Simulation summary

When I substituting for Te (site 2 of 4) in NbW3Se2S2Te4 in Pm (25% I) is calculated with PBE+D3(BJ), the lattice constant a is 5.859 Å, the lattice constant b is 3.389 Å, the lattice constant c is 13.04 Å, the mean distance from the doped site to its 3 nearest neighbours is 2.779 Å and the change in volume per atom is -0.771 %.
When LiZnSb in F-43m is calculated with r²SCAN, the calculated widest gap near the Fermi level is 1.218 eV and the calculated gap between filled and empty levels is 1.218 eV.
When Al2Ga2GeO8 in Cm is calculated with GGA-PBE, the calculated widest gap near the Fermi level is 2.730 eV and the calculated gap between filled and empty levels is 2.730 eV.
We ran r²SCAN on the Va(Ta)⁰ defect in AsNbPTa in Imm2 (36-atom cell, from the pure elements) and found that its formation energy is 4.02 eV.
We ran GGA-PBEsol on C3Mo4Si3W2 in P321 and found that its density is 9.781 g/cm³, its mean distance to the nearest neighbour is 2.279 Å, its lattice constant a is 5.123 Å, its lattice constant c is 6.511 Å, its mean distance from Mo to its 3 nearest neighbours is 2.205 Å and its mean distance from W to its 3 nearest neighbours is 2.190 Å.
We ran r²SCAN on AlNZr2(10-10) in P63/mmc (8.5 Å film) and found that its work function is 3.96 eV.
We ran rev-vdW-DF2 on the Si(Sb) defect (next to 3 S and 3 Te) in GeS2Sb2Te2 in R3m (1 in 8) and found that its substitution energy is 0.17 eV.
We ran HSE on a neutral Si vacancy in diamond cubic Si in Fd-3m (54-atom cell) and found that its net spin moment of the cell is 2 μB and its largest spin moment on one atom is 0.157 μB.
We ran GGA-PBEsol on the (11-20) surface of Cd2MgS3 in P3m1 (8.2 Å film) and found that its mean distance to the nearest neighbour is 2.434 Å, its distance between the film's outermost nuclei is 6.564 Å and its shortest distance between two atoms is 2.377 Å.
When AlAsGaIn2Sb3 in Amm2 is calculated with GGA-PBEsol, the mean distance from Al to its 4 nearest neighbours is 2.647 Å.
When NbWSe4 in P-6m2 is calculated with LDA, the density of states within about 0.4 eV of the Fermi level is 0.414 states/eV per atom.
When the N(O) defect in CuORb in I4/mmm (8.33% N) is calculated with PBE+U+D3(BJ), the net spin moment of the cell is 1 μB and the largest spin moment on one atom is 0.513 μB.
We ran GGA-PBE on a (10-10) film of STi (about 8 Å thick) and found that its lattice constant a is 3.257 Å, its lattice constant b is 6.468 Å, its mean distance to the nearest neighbour is 2.399 Å and its height between the outermost atoms is 7.542 Å.
When AlInO3(11-20) in R3c (7.7 Å film) is calculated with HSE06@PBE, the ionization energy is 7.82 eV.
When 3R-CuInO2 is calculated with GGA-PBE, the lattice constant a is 3.347 Å, the lattice constant c is 17.57 Å, the density is 6.147 g/cm³, the mean distance to the nearest neighbour is 1.949 Å and the shortest distance between two atoms is 1.863 Å. In the lab, it shows a = 3.29, c = 17.39 Å (3-layer polytype, powder).
We ran GGA-PBEsol on a (110) film of SiO2 (about 12 Å thick) and found that its electron affinity is 3.93 eV.
We ran GGA-PBE on C4Nb3Ta in Pm-3m and found that its formation energy is -0.62 eV per atom.
We ran PET-OMat-S (machine-learned potential) on Cd6SeSTe4 in Cm and found that its volume is 33.4 Å³ per atom.
When Si6Ti2W in C222 is calculated with GGA-PBEsol, the density of states within about 0.4 eV of the Fermi level is 0.306 states/eV per atom.
When CHfNTi in R3m is calculated with revTPSS, the density of states within about 0.4 eV of the Fermi level is 0.295 states/eV per atom.
We ran GGA-PBE on Ag3Co4Pd in R-3m and found that its calculated band gap is 0.00 eV.
We ran PET-OMAD-S (machine-learned potential) on AuIP2 in Pmma (remark: doubtful: it relaxed to a cell whose proportions differ from the given one's by over 8%) and found that its highest zone-centre vibration of the computed cell is 508.3 cm⁻¹.
We ran GGA-PBEsol on Al3CoIr2 in P-3m1 and found that its bulk modulus is 228 GPa.
We ran LDA on the (101) surface of Cu2TlTe2 in I4/mmm (11.7 Å film) and found that its density of states within about 0.2 eV of the Fermi level is 0.439 states/eV per atom.
When AlAs3Ga2 in Pm is calculated with GGA-PBEsol, the volume is 22.7 Å³ per atom.
We ran r²SCAN on the Al(Si) defect (site 2 of 2) in CO8Si3 in C2 (1 in 12) and found that its net spin moment of the cell is 0.999 μB and its largest spin moment on one atom is 0.174 μB.
When CGeSiSn(11-20) in P3m1 (3.7 Å film) is calculated with GGA-PBE, the surface energy is 0.69 J/m².
We ran GGA-PBEsol on the (110) surface of TaVWSi6 in I4mm (4.5 Å film) and found that its work function is 4.46 eV.
When L10 FePt is calculated with rSCAN (remark: not the ground state), the density of states within about 0.4 eV of the Fermi level is 0.637 states/eV per atom and the largest spin moment on one atom is 3.251 μB. Measurements on FePt (P4/mmm) find an ordered moment of 2.8 μB (for Fe, by neutron diffraction, on a bulk sample).
We ran HSE on BaCa2Cl2N2Sr in R3m and found that its calculated widest gap near the Fermi level is 2.558 eV and its calculated gap between filled and empty levels is 2.558 eV.
We ran WC on the (100) surface of PtCuAl4 in I422 (12.2 Å film) and found that its calculated band gap is 0.00 eV.
When HgMgSe4Zn2 in Pmm2 is calculated with MACE-MPA-0 (machine-learned potential), the bulk modulus is 48 GPa.